Computed values

| crystal | space group | case | method | remark | result | observed |
|---|---|---|---|---|---|---|
| GaIn4As2Sb3 | No. 8 | neutral antisite In on the As sublattice (site 2 of 2), 30-atom cell, from the pure elements | r2SCAN | - | E_form 1.9 eV | - |
| Cu2ZnSnSe4 | I-42m | In substituting for Sn, 1 in 4 | PBEsol | - | unit-cell parameter a 5.650 angstrom; c-axis lattice parameter 11.36 angstrom; average nearest-neighbor distance at the 4-coordinate dopant site 2.590 angstrom; relative change in mean atomic volume -0.248 % | - |
| clinocervantite (SbO2) | - | - | PBEsol | - | average volume per atom 13 A^3/atom | volume 12.66 Å³/atom (diffraction) |
| Mo5W3 | No. 47 | neutral Mo-site vacancy (site 1 of 4), 32-atom cell, W-rich | r2SCAN | doubtful: it includes the strain energy of another functional's geometry | E_form 3.4 eV | - |
| Ge8SSe5Te2 | No. 6 | - | GLLB-SC | - | electron effective mass 0.24 m0 | - |
| NiFeB2 | No. 11 | (010) slab, 7.5 Å film | PBEsol | doubtful | ionization potential (IP) 5.4 eV | - |
| In3P2Sb | No. 44 | (010) slab, 6.5 Å film | AM05 | - | work function Φ 4.5 eV | - |
| GaInCu2Se4 | No. 82 | Cu-site Mg (site 1 of 2), 1 in 8 | PBE+rVV10L | - | computed occupied-unoccupied gap 0.000 eV | - |
| GeSc2SeTe3 | No. 44 | (010) slab, 5.9 Å film | PBE | - | EA 4.2 eV | - |
| InKTe2 | No. 140 | (101) slab, 5.7 Å film | RPBE+D3 | - | EA 2.5 eV | - |
| CaBaSi4 | No. 20 | - | PBEsol | - | unit-cell parameter a 9.104 angstrom; length of lattice vector b 9.298 angstrom; c-axis lattice parameter 6.523 angstrom; crystallographic density Dx 3.486 g cm⁻³; average nearest-neighbour interatomic distance 2.641 angstrom; shortest interatomic distance d_min 2.353 angstrom | - |
| Si2GeSn | P3m1 | (11-20) surface, 6.2 Å film, hydrogen-capped | PBE | - | E_surf with the bulk solid and H2 molecules as reference states 0.205 J/m^2 | - |